CrCo (P-6m2); HSE06 hybrid DFT; volume 10.3 A^3/atom
Mg7CdSi4 (P-43m), +2.25% shear strain between [110] and [001]; DFT (PBEsol); calculated band gap 0.00 eV
PbSbSe2I (C2/m), P = 6 GPa; DFT (PBEsol); calculated Eg (direct) 0.807 eV
MnGa2Al6 (P-62m); HSE06 hybrid DFT; lowest zone-center optical phonon frequency (negative if imaginary) 84.60 cm⁻¹
AlAu3O6 (C2/m), ε_[010] = -0.5%, uniaxial; DD-r2SCANH; calculated Eg (direct) 2.680 eV
HfSnSe4 (P-1); optB88-vdW; average DOS within approximately ±0.4 eV of the Fermi level 0.314 states/eV per atom
ZnS (P63mc); HSE06 hybrid DFT; calculated band gap 3.31 eV [experimental value: ZnS (phase not stated): band gap 3.66 eV (300 K, direct)]
CrPt3 (P63/mmc); DFT (PBEsol); net magnetization 0.58 μB per atom [experimental value: Cr0.25Pt0.75 (Pm-3m): saturation moment per atom 0.63 μB (spontaneous magnetization)]